3C-carborundum was studied in revPBE, where its K0 equals 212 GPa. In experiments on it, the bulk modulus is 221 GPa (zinc-blende (B3, 3C), powder, 300 K, in situ synchrotron XRD).
Ca6SiCO2 (Fm-3m) was studied in DFT-PBE, where its K0 equals 62 GPa.
Within PET-MAD-S 1.6 (machine-learned potential), Sn₃PbF₈ (Pm-3m) is found to have a K0 of 79 GPa.
Na₂SrCdSb₂ (Pmc2₁) was studied in DFT-r2SCAN, where its K0 equals 32 GPa.
Within DFT-PBE, GaAlSb2 (Cm) is found to have a K0 of 47 GPa.
Within PET-OMat-S+D3(BJ) (machine-learned potential), PbMg₅Te₂Se₄ (Cm) is found to have a K0 of 35 GPa.
Within PET-OMat-S (machine-learned potential), Rh₃Cu₂Pd (P-62m) is found to have a K0 of 188 GPa.
WGeSi (I4mm) was studied in DFT-PBEsol, where its K0 equals 213 GPa.
Within PET-OMAD-S (machine-learned potential), BaSnGe₂ (Cmcm) is found to have a K0 of 36 GPa.
CuAu-ordered AlInAs₂ (P-4m2) was studied in PET-OMAD-S (machine-learned potential), where its K0 equals 60 GPa.
Within DFT-PBE, Ba₃Sr₃Pb₂O₂ (P-4m2) is found to have a K0 of 37 GPa.
Within PET-OMat-S (machine-learned potential), HfZrV₂H₈ (R-3m) is found to have a K0 of 142 GPa.
In₆As₅Sb (Cm) was studied in PET-OMAD-S (machine-learned potential), where its K0 equals 51 GPa.
Within SevenNet-l3i5 (machine-learned potential), TaNbC (P3m1) is found to have a K0 of 220 GPa.
cubic strontium zirconium trioxide was studied in LDA+U, where its K0 equals 176 GPa. In the lab, SrZrO3 (Pnma) shows a bulk modulus of 157 GPa (powder, quoted from McKnight et al. and Knight and Bull).
AgAu (P4/mmm) was studied in DFT-r2SCAN, where its K0 equals 129 GPa.